Compound  Symmetry  Case  Functional  Average volume per atom [Å³/atom]  experiment
Ba2MnAlN3  C2/c  -  DFT-r2SCAN  18.6  -
cubic ZrNb₃Fe₄Sb₄  P4̄3m  -  DFT-r2SCAN  17.8  -
orthorhombic FeSc₃O₆  Pna2₁  -  DFT-HSE06  11.9  -
triclinic Al₂SnO₅  P1̄  -  r²SCAN+rVV10  10.7  -
Ti3Ru2Ir3Si2O20  Cmmm  -  r²SCAN+U  9.9  -
orthorhombic Sr₃CoNbN₄  Pnna  -  DFT-r2SCAN  16.6  -
monoclinic YBeVO₄  P2₁/m  -  DFT-r2SCAN  10.4  -
monoclinic Ta₅C₃  C2/m  -  DFT-r2SCAN  13.2  -
FeMoO4  I41md  -  r²SCAN+U  10.9  -
monoclinic Pt₂GaB₂  P2₁  -  DFT-r2SCAN  12.3  -
NbSiO4  Pnma  -  DFT-r2SCAN  11.6  -
monoclinic CuHg₃AlO₅  P2₁/c  -  r²SCAN+rVV10  13.6  -
AuIn2Bi  P-3m1  -  r²SCAN+rVV10  26.2  -
orthorhombic ZnGa₂SiS₆  Fdd2  -  r²SCAN+rVV10  20.8  -
trigonal KNaSiF₆  P321  -  DFT-r2SCAN  14.6  KNaSiF6 (Pnma): volume 13.94 Å³/atom (diffraction)
BiAlTe2  P21/m  no spin  r²SCAN+rVV10  36.5  -